PET-OMAD-S (machine-learned potential) predicts that CdHgSe4Zn2 (space group P3m1, No. 156) (remark: without LO-TO splitting) has a highest phonon wavenumber at q = 0 (without LO–TO splitting) of 223 1/cm.

DFT (PBEsol) gives caesium iodide (CsI) (space group P6_3/mmc, No. 194) (remark: without LO-TO splitting) a highest phonon wavenumber at q = 0 (without LO–TO splitting) of 69 1/cm. Experimentally, CsI (Pm-3m) has a highest zone-centre phonon of 63.71 cm⁻¹ (measured phonon dispersion).

DFT (PBEsol) gives NiO2Sb (space group C222_1, No. 20) (remark: without LO-TO splitting) a highest phonon wavenumber at q = 0 (without LO–TO splitting) of 532 1/cm.

BEEF-vdW gives GaLi3 (space group Fm-3m, No. 225) (at 3 GPa) (remark: doubtful: the result may have an error that comes from the set-up or the analysis; without LO-TO splitting) a highest phonon wavenumber at q = 0 (without LO–TO splitting) of 485 1/cm.

PET-OMAD-S (machine-learned potential) predicts that trinickel carbide (Ni3C) (space group R-3c, No. 167) (+2% biaxial strain in the (10-10) plane, other dimensions held) (remark: without LO-TO splitting) has a highest phonon wavenumber at q = 0 (without LO–TO splitting) of 686 1/cm.

rev-vdW-DF2 gives 2H-tantalum(IV) sulfide (space group P6_3/mmc, No. 194) (remark: without LO-TO splitting) a highest phonon wavenumber at q = 0 (without LO–TO splitting) of 400 1/cm. Experimentally, TaS2 (P63/mmc) has a highest zone-centre phonon of 400 cm⁻¹ (2H, Raman spectroscopy).

PET-MAD-S 1.6 (machine-learned potential) predicts that In2N7Sc2Y3 (space group R-3m, No. 166) (remark: without LO-TO splitting) has a highest phonon wavenumber at q = 0 (without LO–TO splitting) of 609 1/cm.

PET-MAD-S 1.6 (machine-learned potential) gives Cs2SCl4IBr (space group I4mm) (remark: without LO-TO splitting) a highest phonon wavenumber at q = 0 (without LO–TO splitting) of 334 1/cm.

DFT (r2SCAN) predicts that Al2Mo3V6Zn (space group Immm, No. 71) (remark: without LO-TO splitting) has a highest phonon wavenumber at q = 0 (without LO–TO splitting) of 373 1/cm.

PET-OMat-S+D3(BJ) (machine-learned potential) gives AlGa2Te3 (space group C2/m, No. 12) (+1.2% uniaxial strain along [010]) (remark: without LO-TO splitting) a highest phonon wavenumber at q = 0 (without LO–TO splitting) of 369 1/cm.

DFT (r2SCAN) predicts that TiNbNi2Zn2 (space group P-3m1) (at 20 GPa) (remark: without LO-TO splitting) has a highest phonon wavenumber at q = 0 (without LO–TO splitting) of 364 1/cm.

MACE-MPA-0 (machine-learned potential) gives D022 vanadium trialuminide (+1.6% uniaxial strain along [100]) (remark: without LO-TO splitting) a highest phonon wavenumber at q = 0 (without LO–TO splitting) of 325 1/cm.

DFT (PBEsol) predicts that Ni3Al (space group I4/mmm) (remark: without LO-TO splitting) has a highest phonon wavenumber at q = 0 (without LO–TO splitting) of 347 1/cm.

WC predicts that AgGaSn2 (space group P4/mmm, No. 123) (remark: without LO-TO splitting) has a highest phonon wavenumber at q = 0 (without LO–TO splitting) of 125 1/cm.

DFT (PBEsol) predicts that AuLa2Rh3 (space group R-3m, No. 166) (remark: without LO-TO splitting) has a highest phonon wavenumber at q = 0 (without LO–TO splitting) of 240 1/cm.

DFT (PBEsol) predicts that calcium tin oxide (CaSnO3) (space group R3c, No. 161) (remark: without LO-TO splitting) has a highest phonon wavenumber at q = 0 (without LO–TO splitting) of 697 1/cm.

MACE-MPA-0 (machine-learned potential) predicts that Ge2Ni2Zr (space group I4/mmm, No. 139) (remark: without LO-TO splitting) has a highest phonon wavenumber at q = 0 (without LO–TO splitting) of 262 1/cm.

DFT (PBEsol) gives cadmium carbodiimide (CdCN2) (space group R-3m, No. 166) (remark: without LO-TO splitting) a highest phonon wavenumber at q = 0 (without LO–TO splitting) of 2017 1/cm.

hybrid DFT (HSE06) gives diplatinum silicide (Pt2Si) (space group I4/mmm, No. 139) (+1.2% biaxial strain in the (100) plane) (remark: without LO-TO splitting) a highest phonon wavenumber at q = 0 (without LO–TO splitting) of 326 1/cm.

DFT (PBEsol) predicts that CuInSe2 (space group P-4m2) (remark: without LO-TO splitting) has a highest phonon wavenumber at q = 0 (without LO–TO splitting) of 207 1/cm. Measurements on CuInSe2 (I-42d) find a highest zone-centre phonon of 212 cm⁻¹ (unpolarised far-infrared reflectivity).

PET-MAD-S 1.6+D3(BJ) (machine-learned potential) gives orthorhombic vanadia (space group Pmmn, No. 59) (remark: without LO-TO splitting) a highest phonon wavenumber at q = 0 (without LO–TO splitting) of 1000 1/cm. Experimentally, it has a highest zone-centre phonon of 992 cm⁻¹ (Raman spectroscopy).

CHGNet 0.3.0 (machine-learned potential) gives TaMo5 (space group P2/m) (-1% uniaxial strain along [100]) (remark: without LO-TO splitting) a highest phonon wavenumber at q = 0 (without LO–TO splitting) of 154 1/cm.

DFT (r2SCAN) gives NaIO3 (space group R3m) (remark: without LO-TO splitting) a highest phonon wavenumber at q = 0 (without LO–TO splitting) of 759 1/cm.

MACE-MPA-0 (machine-learned potential) predicts that CoRh2Zn (space group P4/mmm, No. 123) (remark: without LO-TO splitting) has a highest phonon wavenumber at q = 0 (without LO–TO splitting) of 233 1/cm.